According to MACE-MPA-0 (machine-learned potential), monoclinic In3Cu5O4 [C2/m, no. 12] has a bulk modulus K of 58 GPa.
At the rev-vdW-DF2 level, MoPF [P-6m2] shows a V/N of 14.9 Å3/atom.
According to PBE, rhombohedral ordered In0.2Ga0.8P [R3m, no. 160] (pressure: 1.5 GPa) has a V/N of 21.7 Å3/atom.
At the PBEsol level, GeSi2N4 [Cc] (-2.25% biaxial strain in the (001) plane) shows a strain-induced change in total energy of 17.05 meV/atom and an average in-plane stress (tensile positive) of -12.08 GPa.
At the PET-OMat-S (machine-learned potential) level, Ta6GaSn [P-6m2] shows a minimum optical phonon frequency ω_min at the Γ point (imaginary modes negative) of -58.32 cm-1.
According to revPBE+U, cubic Pb2MgMoO6 [Fm-3m, no. 225] has a total-energy difference E − E_I4/m of 9.22 meV/atom.
According to LDA, trigonal Co2Pd [P-3m1, no. 164] has an average DOS within approximately ±0.2 eV of the Fermi level of 0.919 states/eV per atom, a mean carrier speed at the Fermi energy of 3.592 10⁵ m/s, a spin polarization near EF of -60.76 % and a largest local spin magnetic moment μ_spin of 1.779 μ_B.
At the r²SCAN level, orthorhombic Bi2FeAlO6 [Amm2, no. 38] (remark: not the ground state) shows a largest local spin magnetic moment μ_spin of 4.001 μ_B.
In experiments on unstrained FeSi2 (P4/mmm), the volume is 12.47 Å³/atom (diffraction). At the LAK level, tetragonal FeSi2 [P4/mmm, no. 123] (under uniaxial strain of -1.5% in the [100] direction) shows a V/N of 12.2 Å3/atom.
At the LDA level, monoclinic ZrCl4 [P2/c, no. 13] (shear strain of +0.75% between the [010] and [001] directions) shows a computed minimum direct band gap of 3.243 eV.
At the MACE-MPA-0 (machine-learned potential) level, BaCaNb2O6 [Fm-3m] (remark: without LO-TO splitting) shows an ω_max(Γ) of 681 cm-1.
At the r2SCAN+rVV10 level, monoclinic Pt3PdGe2Si2 [Pm, no. 6] (+1.5% biaxial strain parallel to (010)) shows an average DOS within approximately ±0.2 eV of the Fermi level of 0.258 states/eV per atom.
At the LDA level, tetragonal CoNi3Al8 [P4/mmm, no. 123] shows a volumetric mass density of 4.310 g/cm³, a nearest-neighbor distance averaged over all atoms of 2.413 angstrom, a cell parameter a of 3.952 angstrom, a c of 11.12 angstrom and an avg. 1NN shell distance (Al site) of 2.575 angstrom.
According to r²SCAN, triclinic ordered CdSn0.5Ge0.5As2 [P1, no. 1] has a computed band gap Eg of 0.00 eV.
According to PBEsol, tetragonal ZrCoNiSi2 [I-4m2, no. 119] has a volumetric mass density of 6.619 g/cm³, a nearest-neighbor distance averaged over all atoms of 2.365 angstrom, a cell parameter a of 3.708 angstrom, a c of 9.674 angstrom and a mean distance between the zirconium site and the 16 closest atoms of 2.958 angstrom.
At the r²SCAN level, ThCr2Si2-type BaRu2As2 [I4/mmm] (remark: without LO-TO splitting) shows an ω_max(Γ) of 278 cm-1.
At the PBE level, rocksalt CaTe [Fm-3m, no. 225] shows a one-third of the trace of the high-frequency dielectric tensor of 6.607, a directionally averaged long-wavelength refractive index of 2.571 and an extraordinary minus ordinary refractive index of 0.000.
At the PBEsol level, monoclinic Ba2TeO5 [C2/c, no. 15] shows a heat of formation of -2.15 eV per atom.
At the r²SCAN level, LiAg2H6 [P321] (remark: doubtful: it includes the strain energy of another functional's geometry) shows a heat of formation of 0.29 eV per atom.
According to PET-OMAD-S (machine-learned potential), monoclinic LuTa3O9 [P21/m, no. 11] (-2.25% equibiaxial strain in (100), other strain components zero) has a strain-induced change in total energy of 11.25 meV/atom and an average in-plane stress (tensile positive) of -6.888 GPa.
At the GFN1-xTB (tight binding) level, SiC [P-6m2] (+3.6% biaxial strain in the (0001) plane, other dimensions held) shows a minimum optical phonon frequency ω_min at the Γ point (imaginary modes negative) of 10.60 cm-1.
According to PBE, Zr3Co8Al [R3m] (-3.6% uniaxial strain along [0001]) has a computed band gap Eg of 0.00 eV.
At the PET-MAD-S 1.6 (machine-learned potential) level, TaNbP2 [P-6] (remark: without LO-TO splitting) shows an ω_max(Γ) of 401 cm-1.
According to PBE+SOC, monoclinic Cd3S2Se [P2/m, no. 10] (-2.4% equibiaxial strain in (001), other strain components zero) has an average DOS within approximately ±0.4 eV of the Fermi level of 0.082 states/eV per atom.